Computed values

At the PBEsol level, Ta$_3$VC$_4$ (Pm$\bar{3}$m) shows a bulk modulus of 337 GPa.
According to r2SCAN, BaLaSi$_2$ (Cmcm) has a bulk modulus of 43 GPa.
According to r2SCAN, Na$_2$Cd$_3$Cl$_8$ (R$\bar{3}$m) has a bulk modulus of 25 GPa.
According to r2SCAN, cubic pyrochlore calcium pyroniobate has a bulk modulus of 155 GPa.
At the r2SCAN level, Ta$_4$GaAlC$_2$ (P$\bar{6}$m2) shows a bulk modulus of 210 GPa.
At the r2SCAN level, TaAlGe (Fdd2) shows a bulk modulus of 159 GPa.
At the r2SCAN level, TcSi (P213) shows a bulk modulus of 242 GPa.
According to r2SCAN, CaZn2Al4 (Cmmm) has a bulk modulus of 72 GPa.
At the r2SCAN level, Ba$_2$SrO$_3$ (P$\bar{3}$m1) shows a bulk modulus of 81 GPa.
At the r2SCAN level, Sr$_2$CaO$_3$ (P$\bar{3}$m1) shows a bulk modulus of 100 GPa.
According to r2SCAN, Zr$_2$InN (P6$_3$/mmc) has a bulk modulus of 143 GPa.
At the r2SCAN+rVV10 level, cesium fluorosulfate (P2$_1$/c) shows a bulk modulus of 21 GPa.
At the r2SCAN level, PbGa$_2$O$_4$ (Ama2) shows a bulk modulus of 67 GPa.
According to r2SCAN, LiBaAlF$_6$ (P2$_1$/c) has a bulk modulus of 43 GPa.
According to r2SCAN, Hf6Zn6N (Fd-3m) has a bulk modulus of 124 GPa.
At the r2SCAN level, Sc$_3$FeC$_4$ (Immm) shows a bulk modulus of 171 GPa.
At the r2SCAN level, WC-type VN (P-6m2) shows a bulk modulus of 358 GPa. In the lab, VN (Fm-3m) shows a bulk modulus of 267.7 GPa (film, from elastic constants measured by line-focus acoustic microscopy).
At the r2SCAN+rVV10 level, zinc-blende indium arsenide (F$\bar{4}$3m) shows a bulk modulus of 60 GPa. Measurements on it find a bulk modulus of 58 GPa.
According to r2SCAN, ScFeGe (P$\bar{6}$2m) has a bulk modulus of 111 GPa.
According to r2SCAN, Fe$_3$Co$_3$Si$_2$ (R3m) has a bulk modulus of 241 GPa.
According to r2SCAN, Ti3AlC (Pm-3m) has a bulk modulus of 163 GPa. Measurements on it find a bulk modulus of 140.4 GPa (powder).
At the r2SCAN+D4 level, Bi$_2$SeS$_2$ (R$\bar{3}$m) shows a bulk modulus of 32 GPa.
At the r2SCAN+rVV10 level, MgZn$_2$S$_3$ (Cmc2$_1$) shows a bulk modulus of 73 GPa.
According to r2SCAN, ScHf$_6$N$_8$ (Fm$\bar{3}$m) has a bulk modulus of 254 GPa.
At the r2SCAN level, ditantalum boride (I4/mcm) shows a bulk modulus of 261 GPa.
According to r2SCAN, TiNbC$_2$ (R$\bar{3}$m) has a bulk modulus of 287 GPa.
At the r2SCAN+rVV10 level, InAl$_2$N$_3$ (Cmc2$_1$) shows a bulk modulus of 189 GPa.
According to PBEsol, BaTaO$_3$ (Pm$\bar{3}$m) has a bulk modulus of 196 GPa.
At the r2SCAN level, D019 Ti$_3$In shows a bulk modulus of 116 GPa.